First-principles data

When Cr substituting for Lu in M-type LuTaO4 in C2/c (1 in 4) is calculated with HSE, the theoretical largest energy gap near the Fermi level is 4.356 eV, the theoretical energy gap between occupied and unoccupied states is 4.356 eV, the total spin magnetic moment of the cell is 3 μB and the highest spin magnetic moment among all atomic sites is 2.604 μB.

When a Hf dopant on a Ta site in wolframite-type ScTaO4 in P2/c, monoclinic (on 1 of 4 sublattice sites) is calculated with DD-RSH-CAM, the theoretical largest energy gap near the Fermi level is 5.258 eV, the total spin magnetic moment of the cell is 1 μB and the highest spin magnetic moment among all atomic sites is 0.448 μB.

We ran M06 on ordered Mg0.125Zn0.875O in R3m, rhombohedral and found that its theoretical largest energy gap near the Fermi level is 3.376 eV and its theoretical energy gap between occupied and unoccupied states is 3.376 eV.

In experiments on WS2 (P63/mmc), the band gap is 1.35 eV (2H, single crystal, 300 K, indirect, optical absorption). We ran DD-RSH-CAM on tungstenite (WS2) in P63/mmc, hexagonal and found that its theoretical largest energy gap near the Fermi level is 1.563 eV and its theoretical energy gap between occupied and unoccupied states is 1.563 eV.

When a Zn dopant on a Hg site in HgGeF6 in R-3, rhombohedral (on 1 of 4 sublattice sites) is calculated with HSE, the theoretical largest energy gap near the Fermi level is 5.067 eV and the theoretical energy gap between occupied and unoccupied states is 5.067 eV.

When Sn substituting for Au in AuPO4 in C2/c (1 in 6) is calculated with r²SCAN (remark: doubtful), the theoretical largest energy gap near the Fermi level is 0.991 eV.

In the lab, undoped LiCoPO4 (Pnma) shows an optical gap of 4.6 eV (powder, main absorption edge in diffuse reflectance). We ran HSE on a neutral Li-on-P antisite defect in LiCoPO4 in C2/c, monoclinic (calculated in a cell of 42 atoms) and found that its theoretical largest energy gap near the Fermi level is 1.901 eV, its theoretical energy gap between occupied and unoccupied states is 1.901 eV, its total spin magnetic moment of the cell is 22 μB and its highest spin magnetic moment among all atomic sites is 3.041 μB.

When a neutral Cd vacancy (site 1 of 2) in MgCdS2 in R3m (32-atom cell) is calculated with MS-PBEl, the theoretical largest energy gap near the Fermi level is 2.026 eV and the theoretical energy gap between occupied and unoccupied states is 0.000 eV.